trigonal Fe<sub>2</sub>Co<sub>3</sub>Sn [P-3m1, No. 164] (cell parameters taken from Fe<sub>2</sub>Co<sub>3</sub>Ge) was studied in r2SCAN, where its density of states within about 0.2 eV of the Fermi level equals 0.337 states/eV per atom, its spin polarisation near the Fermi level equals -16.64 % and its largest spin moment on one atom equals 3.106 μB.
tetragonal NbCu<sub>2</sub> [I4/mmm, No. 139] (cell parameters taken from NbPt<sub>2</sub>) was studied in r2SCAN, where its mean distance to the nearest neighbour equals 2.721 Å and its mean distance from the Cu site to its 10 nearest neighbours equals 2.783 Å.
Within OFR2, 2H-barium nickelate [P6<sub>3</sub>/mmc, No. 194] (-1% [0001] uniaxial strain) is found to have an energy relative to the unstrained cell of 1.080 meV/atom and a uniaxial stress, positive in tension of -2.521 GPa.
Within PBEsol, monoclinic Cs<sub>2</sub>OsO<sub>2</sub>Br<sub>4</sub> [C2/m, No. 12] is found to have a calculated smallest direct gap of 1.589 eV.
Within PBEsol, orthorhombic CsKGaCl<sub>5</sub> [Imm2, No. 44] is found to have a formation energy of -1.6 eV per atom.
orthorhombic La<sub>3</sub>As<sub>2</sub>Se [Immm, No. 71] was studied in PBEsol, where its density of states within about 0.2 eV of the Fermi level equals 0.311 states/eV per atom, its shear modulus (Hill average) equals 42.03 GPa, its Young's modulus (Hill average) equals 106.0 GPa, its Poisson's ratio (Hill average) equals 0.261, its longitudinal speed of sound in a polycrystal equals 4.521 km/s and its transverse speed of sound in a polycrystal equals 2.572 km/s.
Within r2SCAN, MgInGa4O8 [F-43m] is found to have a density of 5.808 g/cm³, a mean distance to the nearest neighbour of 2.025 Å, a lattice constant a of 8.547 Å, a mean distance from Ga to its 4 nearest neighbours of 2.017 Å and a mean distance from In to its 4 nearest neighbours of 2.104 Å.
Within r²SCAN+D3(BJ), monoclinic Sb<sub>3</sub>InSe<sub>2</sub>S<sub>2</sub>Te<sub>2</sub> [Cm, No. 8] is found to have a calculated smallest direct gap of 0.583 eV.
Within r2SCAN, wolframite-type nickel molybdate (-2.4% [100] uniaxial strain) (remark: not the ground state) is found to have a net magnetic moment of 0.3 μB per atom.
In experiments on LiBeP (P4/nmm), the volume is 13.15 Å³/atom (diffraction). LiBeP [P63/mmc] was studied in PET-OMat-S (machine-learned potential), where its volume equals 14 Å³ per atom.
Within LDA, trigonal Ta<sub>2</sub>TiCo<sub>9</sub> [P-3m1, No. 164] (+3% isotropic strain within the (0001) plane) is found to have a density of states within about 0.4 eV of the Fermi level of 1.374 states/eV per atom.
tetragonal Sr<sub>2</sub>Ag [I4/mmm, No. 139] was studied in r²SCAN+D4, where its mean Fermi velocity equals 4.298 10⁵ m/s.